Simulation summary

Calculations on BaMnPtO₆ (space group P312) with r2SCAN shifted to the HSE06 gap yield a computed absorption onset energy minus bandgap of 0.32 eV, an E_onset (direct absorption, α = 10/μm) of 1.62 eV, an α_direct at λ = 589 nm of 51 per μm and an ideal PCE at 0.5 μm absorber thickness (direct transitions only) of 22.9 %. With r2SCAN+rVV10, we obtain for LiCrP₂S₆ (space group C2/c) an effective mass of electrons at an angle of 5° to [101̄] of 2.9 m₀, an effective mass of electrons along the crystallographic b axis of 6.6 m₀ and an electron mass in a direction 24° away from the perpendicular to the b–c plane of 9.7 m₀. With r²SCAN, we obtain for LiCu₆Al (space group P6̄m2) an intensity reflection coefficient at 450 nm of 62 %, an intensity reflection coefficient at 550 nm of 74 %, an intensity reflection coefficient at 633 nm of 82 % and an intensity reflection coefficient at 650 nm of 83 %. With r²SCAN, we obtain for Ru₅ZnAl₆ (space group Immm) a Ru 4d orbital occupancy per atom of 7.7, an EF-referenced center of mass of the occupied Ru 4d partial DOS of -2.24 eV, a Zn 3d orbital occupancy per atom of 9.9, an EF-referenced center of mass of the occupied Zn 3d partial DOS of -7.82 eV, an Al 3p orbital occupancy per atom of 2.1 and an EF-referenced center of mass of the occupied Al 3p partial DOS of -3.98 eV. Calculations on CaIn₅ (space group Immm) with r²SCAN yield a compression modulus of 43 GPa. Calculations on C₁₁H₁₀Cl₂N₄OZn (space group Fdd2) with r2SCAN+rVV10 yield an atomic volume of 11.9 Å³/atom. With r²SCAN, we obtain for Ni2InAl (space group P4/mmm) a second-order elastic constant C11 of 203 GPa, a second-order elastic constant C12 of 131 GPa, a second-order elastic constant C13 of 125 GPa, a second-order elastic constant C33 of 202 GPa, a second-order elastic constant C44 of 85.9 GPa and a second-order elastic constant C66 of 90.1 GPa. Calculations on monazite-type bismuth phosphate (space group P2₁/c) with r²SCAN yield a modulus of rigidity of 49.1 GPa, a Young's modulus of 128 GPa, a Poisson's ratio of 0.30, a crystal density of 6.80 g/cm^3, a bulk modulus of 106 GPa and an AU of 0.51. Measurements on it find a bulk modulus of 101 GPa (monazite-type monoclinic (phase II), 300 K, high-pressure powder XRD). Measurements on BiPO4 (P21/m) find a density of 6.323 g/cm³. Calculations on Rh2TaSi (space group Cmcm) with r²SCAN yield a partial DOS of Rh 4d states at EF per eV and Rh atom of 0.30, a partial DOS of Ta 5d states at EF per eV and Ta atom of 0.48 and a partial DOS of Si 3p states at EF per eV and Si atom of 0.22. Calculations on Fe5Sb(PO4)6 (space group P1) with r2SCAN+U yield a compression modulus of 141 GPa. With r²SCAN, we obtain for Zr6RhBi (space group Pm-3) a Vzz at the Zr nucleus of -10.0 ×10²¹ V/m², a ηQ(Zr) of 0.84, a magnitude of CQ(Zr) of 42.7 MHz, a highest ν_NQR(Zr) of 11.6 MHz, a Vzz at the Rh nucleus of 0.00 ×10²¹ V/m² and a Vzz at the Bi nucleus of 0.00 ×10²¹ V/m². With r²SCAN, we obtain for MnNi2Al3 (space group P4/mmm) a second-order elastic constant C11 of 197 GPa, a second-order elastic constant C12 of 91.9 GPa, a second-order elastic constant C13 of 110 GPa, a second-order elastic constant C33 of 163 GPa, a second-order elastic constant C44 of 130 GPa and a second-order elastic constant C66 of 119 GPa. Calculations on KVOBr₄ (space group C2) with r2SCAN+rVV10 yield a computed direct gap Eg^dir of 1.04 eV. Calculations on ZrP₂O₆F₂ (space group P3̄m1) with r2SCAN+rVV10 yield a hole effective mass mh* in the (001) plane of 1.6 m₀ and a mh* (∥ c) of 47 m₀. Calculations on Mg₄NCl₅ (space group C2/m) with r2SCAN+rVV10 yield a nearest-neighbour bond length d(Mg–N) of 2.12 Å and a nearest-neighbour bond length d(Mg–Cl) of 2.43 Å. Calculations on LaNb₄O₆ (space group P4/mmm) with r²SCAN yield an interband ε2 at 0.5 eV of 9.2, an interband ε2 at 0.75 eV of 24, an interband ε2 at 1 eV of 21, an interband ε2 at 1.25 eV of 17, an interband ε2 at 1.5 eV of 12 and an interband ε2 at 2 eV of 16. Calculations on the 119Sn Mössbauer spectrum of YAu2Sn (space group P63/mmc) with r²SCAN yield a tin isomer shift referenced to SnO₂ or CaSnO₃ of 1.73 mm/s, a Sn quadrupole splitting of 0.39 mm/s, a Vzz at the Sn nucleus of -4.73 ×10²¹ V/m² and a ηQ(Sn) of 0.00. With r²SCAN, we obtain for Ti2Fe (space group Cmcm) a compression modulus of 113 GPa. With r2SCAN+rVV10, we obtain for NaPbScCl₆ (space group P3̄1c) a nearest-neighbour bond length d(Sc–Cl) of 2.49 Å, a nearest-neighbour bond length d(Na–Cl) of 2.82 Å and a nearest-neighbour bond length d(Pb–Cl) of 2.88 Å. Calculations on AgMn₅Cl₁₂ (space group C2/m) with r2SCAN+U+rVV10 yield an average volume of silver atoms by Bader partitioning of 16.4 Å³, an average volume of manganese atoms by Bader partitioning of 11.2 Å³ and an average volume of chlorine atoms by Bader partitioning of 28.3 Å³. With r²SCAN, we obtain for CaAg₂In₅ (space group Immm) a compression modulus of 54 GPa. With r²SCAN, we obtain for Ir₃S₄ (space group C2/m) a second-order elastic constant C44 of 97.0 GPa, a second-order elastic constant C55 of 88.3 GPa, a second-order elastic constant C66 of 84.0 GPa, a second-order elastic constant C15 of 21.2 GPa, a second-order elastic constant C25 of -23.5 GPa and a second-order elastic constant C35 of -10.4 GPa. With r2SCAN+U, we obtain for TlNi₂SbO₆ (space group R3) an E_above_hull of 10 meV atom⁻¹, a crystal density of 7.83 g/cm^3 and an E_form (SOC) of -1.292 eV atom⁻¹. With HSE, we obtain for CoNi14As (space group Amm2) a computed E_gap of 0.00 eV. Calculations on Hf3Zr2Sn (space group Cmmm) with r²SCAN yield an intensity reflection coefficient at 450 nm of 53 %, an intensity reflection coefficient at 550 nm of 49 %, an intensity reflection coefficient at 633 nm of 52 % and an intensity reflection coefficient at 650 nm of 54 %. With r2SCAN+rVV10, we obtain for C₁₈H₂₂N₂O₆ (space group C2) a Pugh's ductility index (B/G) of 2.58, a speed of longitudinal sound waves of 3.64 km/s, a transverse sound velocity of 1.84 km/s, an average sound velocity of 2.06 km/s, a TD of 295 K and a minimal lattice thermal conductivity (k_min) of 0.94 W/(m K). With r²SCAN, we obtain for Ca₂AgUS₅ (space group Cmc2₁) an electron band mass of 14.00 m₀. Calculations on MgHfZr₂N₄ (space group P2/m) with r²SCAN yield a ρλ figure of merit along the worst transport axis of 15.3 ×10⁻¹⁶ Ω m². With r2SCAN with spin–orbit coupling, we obtain for TiS₂I₂ (space group C2/m) a valence-band spin-splitting energy of 0.00 meV, a VB spin-splitting coefficient α of 0.00 eV Å, a conduction band spin-splitting energy of 0.00 meV and a linear spin-splitting coefficient of the conduction band of 0.00 eV Å. Calculations on Ce2Pd21Si6 (space group Fm-3m) with r²SCAN yield a Vzz at the Ce nucleus of 0.00 ×10²¹ V/m², a Vzz at the Si nucleus of 1.94 ×10²¹ V/m² and a ηQ(Si) of 0.00. With r²SCAN, we obtain for RuPdGaAl (space group Pmmm) an average volume of ruthenium atoms by Bader partitioning of 19.6 Å³, an average volume of palladium atoms by Bader partitioning of 18.3 Å³, an average volume of gallium atoms by Bader partitioning of 11.3 Å³ and an average volume of aluminum atoms by Bader partitioning of 5.6 Å³. With HSE, we obtain for Li2ZrTeO6 (space group R3) a computed direct gap Eg^dir of 5.22 eV, a computed Eg (with SOC) of 4.87 eV and a computed Eg^dir (with SOC) of 5.22 eV. Experiment gives it a band gap of 4.06 eV.